DFT results

Task: estimate the r²SCAN + SOC result for free carriers (electrons) in orthorhombic Bi2O2S in No. 58 (remark: The undoped crystal's own electrons and holes change the coefficient by 10 μV/K or more up to 10¹⁸ per cm³ at 900 K, and the second set's often at heavier doping and lower temperature too. Those values hang on the gap, and on giving electrons and holes the same relaxation time. r2SCAN usually makes a gap too narrow. HSE06 gives these bands a gap of 1.25 eV).
Answer: absolute Seebeck coefficient S(T = 300 K) at doping level N = 1e+18 cm⁻³ -315 uV/K, absolute Seebeck coefficient S(T = 300 K) at doping level N = 1e+19 cm⁻³ -138 uV/K and absolute Seebeck coefficient S(T = 300 K) at doping level N = 1e+20 cm⁻³ -39 uV/K

Q: What does r²SCAN give for monoclinic ordered AgBSe0.5S1.5 in No. 5?
A: The average volume per atom is 17 Å^3/atom.

Q: What does r²SCAN + SOC give for free holes in monoclinic P2S6Zn2 in No. 12?
A: The peak relaxation-time-normalized power factor at 300 K is 13 ×10¹⁰ W/(m K² s), the peak relaxation-time-normalized power factor at 600 K is 29 ×10¹⁰ W/(m K² s) and the peak relaxation-time-normalized power factor at 900 K is 41 ×10¹⁰ W/(m K² s).

Task: estimate the r²SCAN+rVV10 result for CdCl2-type Br2Cd (evaluated at temperature T = 300 K).
Answer: 3rd-order/2nd-order force ratio in percent for thermal displacements with classical statistics 25, Γ_4ph as a percentage of Γ_total for heat-carrying phonons 10 and percent of lattice heat conduction due to interband phonon tunneling 5

Task: estimate the r²SCAN+U result for tetragonal CoF4Rb2 in No. 139 (remark: without LO-TO splitting).
Answer: highest phonon wavenumber at q = 0 (without LO–TO splitting) 392 cm^-1

Task: estimate the r²SCAN and r²SCAN+rVV10 result for In2Te3 in I41md (remark: signs depend on the cell's orientation).
Answer: electronic contribution to the electro-optic coefficient r33 -1.94 pm/V, electronic contribution to the electro-optic coefficient r13 0.69 pm/V and electronic contribution to the electro-optic coefficient r51 0.75 pm/V

In the lab, RbLaF4 (Pnma) shows a volume of 16.84 Å³/atom (295 K, diffraction).
Task: estimate the r²SCAN result for RbLaF4 in Pnma.
Answer: average volume per atom 17 Å^3/atom

Task: estimate the r²SCAN + SOC result for trigonal CaO8Zn7 in No. 156.
Answer: undoped electrical conductivity over relaxation time at 900 K 0.00076 ×10¹⁸ per Ω m s